DFT results

[DFT-r2SCAN] cubic RuGe in Pm-3m: mean atomic volume = 13.6 Å3/atom
[LDA+U] CrMoO6, sheet, isotropic in-plane strain of +1%: computed band-gap energy = 1.06 eV
[DFT-r2SCAN] TiMo2PtTe8 in Pmm2: computed band-gap energy = 0.00 eV
[EAM (force field)] monoclinic W3Ag in P2/m: lowest q = 0 optical phonon frequency ν_opt (minus sign if imaginary) = 103.6 1/cm
[PW91] cubic ScGe2TaO6 in Fm-3m (remark: doubtful): hole effective mass (harmonic mean over directions) = 1.618 m₀
[GFN1-xTB (tight binding)] trigonal SiC in P3m1, ε_biax = -1.5% in the (10-10) plane: mean atomic volume = 11.0 Å3/atom; vs experiment: unstrained SiC (R3m): volume 10.33 Å³/atom (diffraction)
[DFT-PBEsol] rhombohedral Sc2GaAlS6 in R3, +2% uniaxial deformation along [0001]: a-axis length = 6.258 Å, c = 17.12 Å, ρ_calc = 3.251 g/cc, mean distance to the closest neighbouring atom = 2.411 Å, d_min(Ga–first shell) = 2.382 Å, maximum first-shell Ga–neighbour separation r_max = 2.649 Å
[DFT-PBE] rhombohedral Ti4Cr2AlSn in R-3m, constrained to the Ti4Mo2AlSn lattice (remark: doubtful): electronic density of states near the Fermi level (within about 0.2 eV) = 0.566 states/eV per atom
[WC] CaF2-type PtAl2: electronic density of states near the Fermi level (within about 0.2 eV) = 0.398 states/eV per atom, average v_F = 9.911 10⁵ m/s
[rSCAN] tetragonal AgIn2Ge2 in I4_1/amd (remark: doubtful: it includes the strain energy of another functional's geometry): formation energy = 0.25 eV/atom
[DFT (LDA)] trigonal Al2NP in P3m1: a-axis length = 3.448 Å, c = 17.12 Å, ρ_calc = 2.796 g/cc, mean distance to the closest neighbouring atom = 2.027 Å, d_min(N–first shell) = 1.865 Å, maximum first-shell N–neighbour separation r_max = 2.045 Å
[PET-MAD-S 1.6 (machine-learned potential)] hexagonal ScV2N2Br in P-6m2: mean atomic volume = 12.9 Å3/atom
[DFT-r2SCAN] SnSiO4 in P21, +1.2% uniaxial strain along [100]: mean atomic volume = 14.7 Å3/atom
[r2SCAN+rVV10] rhombohedral MoAl in R-3m: electronic density of states near the Fermi level (within about 0.2 eV) = 0.589 states/eV per atom, average v_F = 6.149 10⁵ m/s
[DFT-PBEsol] trigonal InGaN2 in P3m1: compression modulus = 154 GPa
[RPBE+D3] LiBiCl4, sheet: ionization energy = 7.30 eV
[HSE06@PBE] orthorhombic SiGeC14 in Imm2, ε_biax = -0.75% in the (100) plane: computed band-gap energy = 2.71 eV
[MACE-MPA-0 (machine-learned potential)] rhombohedral perovskite LaGaO3: formation energy = -2.84 eV/atom
[WC] trigonal Cr3TaCN3 in P3m1: computed band-gap energy = 0.00 eV
[PET-MAD-S 1.6+D3(BJ) (machine-learned potential)] orthorhombic TaMo2ReS8 in Pmm2: Voigt–Reuss–Hill shear modulus = 41.57 GPa, Young's modulus (Voigt–Reuss–Hill average) = 100.6 GPa, ν_VRH = 0.210
[RPBE] 6H-ZnSe, under uniaxial strain of +3% in the [1-100] direction, other dimensions fixed: hole effective mass (harmonic mean over directions) = 0.261 m₀; vs experiment: unstrained ZnSe (zincblende, F-43m): hole mass 0.6 m_e (300 K)
[MS2] monoclinic Hf8C3N3 in C2/m, C2/m site ordering, fraction of unlike pairs = 67%: electronic density of states near the Fermi level (within about 0.4 eV) = 0.441 states/eV per atom
[DFT-PBEsol] trigonal YAl3In2N6 in P3m1: effective mass of electrons = 0.43 m₀
[EAM (force field)] hcp Mg in P63/mmc, +1% biaxial strain in the (0001) plane: mean atomic volume = 23.1 Å3/atom; vs experiment: unstrained Mg (P63/mmc): volume 23.79 Å³/atom (diffraction)